First-principles data

Zr$_{2}$TiS$_{3}$Se$_{3}$ (R3, #146) (+1% uniaxial strain along [11-20]) was studied in HSE06+D3, where its volume equals 23 Å³ per atom.

Within MS1, RuPdSb (F$\bar{4}$3m, #216) is found to have a volume of 18 Å³ per atom.

AgTeS$_{2}$ (Pmn2$_{1}$, #31) was studied in DFT-HSE06, where its volume equals 25 Å³ per atom.

Within DFT-PBEsol, Sc5Ni (C2/m) (at 4 GPa) is found to have a volume of 20 Å³ per atom.

Ba$_{2}$ScBiZr$_{2}$O$_{9}$ (Cmmm, #65) was studied in DFT-r2SCAN, where its volume equals 14 Å³ per atom.

Within DFT-HSE06, rock-salt SrO (Fm-3m) is found to have a volume of 17 Å³ per atom. As measured, it has a volume of 17.01 Å³/atom (diffraction).

Ca$_{2}$Ni$_{3}$CuSnSi (P3m1, #156) was studied in r²SCAN+rVV10, where its volume equals 18 Å³ per atom.

Al6N2P3As (P3m1) (-1% biaxial strain in the (0001) plane) was studied in DFT-r2SCAN, where its volume equals 17 Å³ per atom.

Ti$_{2}$GaC MAX phase (P6$_{3}$/mmc, #194) (-1.2% uniaxial strain along [0001]) was studied in MS-PBEl, where its volume equals 14 Å³ per atom.

K$_{2}$GeBr$_{4}$ (I4/mmm, #139) was studied in DFT-HSE06, where its volume equals 36 Å³ per atom.

Y$_{2}$CBrCl (P1, #1) was studied in PET-OMAD-S+D3(BJ) (machine-learned potential), where its volume equals 21 Å³ per atom.

Ti$_{4}$AuAl$_{3}$ (P4/mmm, #123) was studied in DFT-PBEsol, where its volume equals 16 Å³ per atom.